First-principles data

Ca2La2Ni6H (space group Cm) (spin polarisation off) was studied in r2SCAN, where its formation energy equals -0.22 eV/atom.

Within r2SCAN, Pt5Sn (10-10) (space group P-62m) is found to have a surface energy of 1.38 J/m2.

Within r2SCAN+rVV10, Na2Ce2RhAs3 (space group P6_3/mmc) is found to have a calculated band gap of 0.27 eV.

Measurements on KYF4 (P32) find a volume of 16.39 Å³/atom (293 K, diffraction). potassium yttrium tetrafluoride (KYF4) (space group P4/mmm) was studied in r2SCAN, where its volume equals 15.1 Å³/atom.

Within r2SCAN+rVV10, GaTi2VO8 (space group Cmcm) is found to have a density of 4.66 g/cm³, an energy above competing phases of 30 meV/atom and a cohesive energy of 6.23 eV/atom.

Within PBE, Rh3AsTe3 (space group Cm) is found to have a formation energy of -0.35 eV/atom.

Within r2SCAN, Zr2CBi2 (space group P-3m1) is found to have a magnetic moment of 0.00 μB/atom.

NaLa5H5S4 (space group R3m) was studied in r2SCAN, where its formation energy equals -1.54 eV/atom.

Bi2Si3O6(BO3)2 (space group I213) was studied in G0W0 from r2SCAN (with r2SCAN's spin-orbit coupling added), where its calculated least direct gap by G0W0 with spin-orbit coupling equals 6.07 eV and its calculated excess of the least direct gap over the band gap by G0W0 with spin-orbit coupling equals 0.04 eV.

Within VASP (PBE), a dielectric stack of 1.8 nm HfO2 over 0.7 nm SiO2 topped with TaC and containing 3 capping-plane titanium and 3 oxygen-plane nitrogen atoms is found to have a threshold voltage of 0.161 V, a log10 of the gate leakage of -3.28 A/cm² and an effective work function of 4.37 eV.

KSb(BO3)2 (space group R-3) was studied in r2SCAN, with faces that PET-OMat relaxed and DFT didn't, where its formation energy of a 5 nm particle, from slabs that a learned potential alone relaxed equals -2.153 eV per atom.

Within our DFT code (PBEsol), GaN: GaN with 1 C and 3 F added, in charge state −1, structure aff636 is found to have an energy from the start of 0.09 eV.